| crystal | symmetry | system | measured | functional | remark | result |
|---|---|---|---|---|---|---|
| Na<sub>2</sub>SrGeS<sub>4</sub> | R3c | - | volume 23.15 Å³/atom (296 K, diffraction) | AM05 | - | cell volume per atom 23.5 A^3/atom |
| rock salt lanthanum monoselenide | Fm-3m | - | a = 6.066 Å (NaCl type) | vdW-DF-cx | - | lattice constant a 6.036 angstrom |
| A15 V3Si | Pm-3n | - | - | r2SCAN+rVV10 | - | binding energy per atom relative to free atoms 5.42 eV/atom |
| RbBa<sub>2</sub>P<sub>5</sub>O<sub>15</sub> | Pc | - | volume 14.94 Å³/atom (173 K, diffraction) | BEEF-vdW | - | cell volume per atom 16.0 A^3/atom |
| cubic Laves phase GdRh<sub>2</sub> | - | - | saturation moment per atom 2.343 μB (magnetisation in fields up to 50 kOe) | revPBE | - | net magnetization 2.34 μB per atom |
| B2 LuIr | Pm-3m | - | volume 18.46 Å³/atom (diffraction) | HSEsol | - | cell volume per atom 18.2 A^3/atom |
| manganese metasilicate clinopyroxene | - | - | - | PBEsol | - | computed E<sub>g</sub> 1.78 eV |
| RuGa<sub>2</sub> | Fddd | - | - | PBEsol | - | computed lowest direct bandgap 0.96 eV |
| rutile-type ferrous fluoride | - | - | C11 121.1 GPa (298 K), C12 98.72 GPa (1.5 K), C13 93 GPa (at 1.5 K) | AM05 | - | G (polycrystalline average) 42.0 GPa; isotropic modulus of elasticity E 112 GPa; Poisson coefficient ν in the isotropic approximation 0.330; stiffness matrix element C11 166 GPa; stiffness matrix element C12 69.5 GPa; stiffness matrix element C13 71.8 GPa |
| CrF3 | R-3c | - | - | BEEF-vdW | - | cell volume per atom 12.6 A^3/atom |
| NaCrSi2O6 | C2/c | - | ordered moment 2.3 μB (for Cr) | vdW-DF-cx | - | site-resolved spin magnetic moment of Cr 2.35 Bohr magnetons |
| L21 Mn<sub>2</sub>VAl | - | - | - | BLYP | - | cell volume per atom 12.6 A^3/atom |
| α-manganese monosulfide | Fm-3m | - | formation enthalpy -51.2 kcal/mol (α, 298 K) | r2SCAN+D4 | - | E<sub>f</sub> -1.13 eV/atom |
| A15 trimolybdenum silicide | - | - | - | vdW-DF2 | - | bulk modulus B<sub>0</sub> 212 GPa |
| ScSI | Pmmn | - | - | r2SCAN | - | length of lattice vector b 5.079 angstrom; c-axis length 9.366 angstrom |
| anti-La2O3-type Mg<sub>3</sub>Sb<sub>2</sub> | - | cell and ions relaxed in r2SCAN+rVV10 | - | HSE06 with spin-orbit coupling | - | computed lowest direct bandgap 1.70 eV |
| zinc-blende GaP | F-43m | - | volume 20.24 Å³/atom (diffraction) | BEEF-vdW | - | cell volume per atom 21.1 A^3/atom |
| schafarzikite (FeSb<sub>2</sub>O<sub>4</sub>) | - | - | a = 8.61, c = 5.93 Å (schafarzikite) | r2SCAN | - | lattice constant a 8.658 angstrom; c-axis length 5.882 angstrom |
| Ba<sub>2</sub>In<sub>2</sub>Se<sub>5</sub> | Pbca | cell and ions relaxed in r2SCAN+rVV10 | - | G0W0 and the Wannier-Mott model, for the lowest exciton, which may be dark or indirect | with the binding by the Wannier–Mott model | computed E<sub>g</sub>^opt 2.76 eV |
| KAg<sub>11</sub>V<sub>4</sub>O<sub>16</sub> | Pbca | - | - | HSE06+D3 | - | lattice constant a 10.435 angstrom; length of lattice vector b 16.382 angstrom; c-axis length 10.561 angstrom |
| cubic zirconium tungstate | P2<sub>1</sub>3 | - | C44 26.2 GPa (alpha, cubic, single crystal, 300 K, pulse-echo ultrasound) | revPBE | - | stiffness matrix element C33 127 GPa; stiffness matrix element C44 28.0 GPa; stiffness matrix element C66 28.0 GPa |
| lanthanum copper oxysulfide | P4/nmm | - | band gap 3.14 eV (tetragonal layered LaCuOS-type, powder, optical absorption edge) | HSE06+D3 | - | computed E<sub>g</sub> 2.88 eV |
| orthorhombic tin(II) selenide | Pnma | - | static permittivity 45 (orthorhombic, distorted NaCl) | r2SCANh | - | ε<sub>s</sub> 22.6 |
| gamma'-molybdenum monocarbide | P6<sub>3</sub>/mmc | - | MoC (simple hexagonal, P-6m2): formation enthalpy -0.0435 eV/atom (298 K) | optB86b-vdW | - | E<sub>f</sub> 0.00 eV/atom |